Calculated properties

Crystal  Symmetry  System  observed  Functional  Result
GaI3O9  P63  -  optical gap = 3.94 eV (at an unstated temperature, by optical measurement)  DFT-PBEsol  calculated Eg^dir 3.177 eV
SiTa  No. 194  under an applied pressure of 1.5 GPa  -  DFT (r2SCAN)  density of states within about 0.2 eV of the Fermi energy 0.772 states/eV per atom
In3N4Sc  No. 156  (0001) plane strained biaxially by +0.8%  -  PET-MAD-S 1.6 (machine-learned potential)  energy relative to the unstrained structure 1.303 meV/atom; mean in-plane stress σ∥ (positive = tensile) 1.727 GPa
PtSeTe  No. 156  uniaxial strain ∥ [11-20]: -2.4%  -  DFT-PBE  calculated Eg 0.0 eV
PbSnCl4  P4/nmm  -  -  rev-vdW-DF2  calculated Eg 1.8 eV
CdMgO4Zn2  No. 38  -  -  PBEsol+D3  lowest zone-center optical phonon frequency (negative if imaginary) 36.77 cm^-1
hexagonal cadmium telluride  -  -  -  DFT-PBEsol  lowest zone-center optical phonon frequency (negative if imaginary) 27.66 cm^-1
O2SnZn  No. 129  -  -  PBE+D3(BJ)  unit cell dimension a 3.879 angstrom; unit-cell edge length c 7.888 angstrom; volumetric mass density 6.046 g/cm³; mean nearest-neighbour distance 2.074 angstrom
C5Ge3Si5Sn3  No. 160  (0001) plane strained biaxially by +4.5%  -  DFT-PBE  cell volume per atom 18 Å^3/atom
cubic barium zirconate  -  (110) plane strained biaxially by +1%  unstrained BaZrO3 (Pm-3m): volume = 14.73 Å³/atom (diffraction)  DFT-PBEsol  cell volume per atom 15 Å^3/atom
BiCeMgSb  No. 129  -  -  r2SCAN+rVV10  density of states within about 0.2 eV of the Fermi energy 1.316 states/eV per atom; electron spin polarization in an energy window around EF 86.07 %; maximum spin magnetic moment on a single atom 1.198 Bohr magnetons
AgAlOSe  Pmm2  at 1.5 GPa  -  revPBE+D3(BJ)  cell volume per atom 20 Å^3/atom
Pt2Si  I4/mmm  at 2.5 GPa  Pt2Si (I4/mmm) at ambient pressure: volume = 15.49 Å³/atom (diffraction)  DFT (r2SCAN)  cell volume per atom 15 Å^3/atom
MoRu3Si3Ti2  No. 38  -  -  PET-OMAD-S (machine-learned potential)  Hill shear modulus 91.07 GPa; Young's modulus E in the Hill approximation 239.5 GPa; Poisson's ratio (Hill) 0.315; longitudinal wave velocity of the polycrystalline aggregate 6.625 km/s; polycrystalline transverse sound velocity 3.445 km/s; ΘD (elastic) 477.1 K
Mg2LaNi9  R-3m  -  -  DFT-PBE  calculated Eg 0.0 eV
CaVGe2O7  Ama2  -  -  PBE+U  net spin moment 0.1 μ_B/atom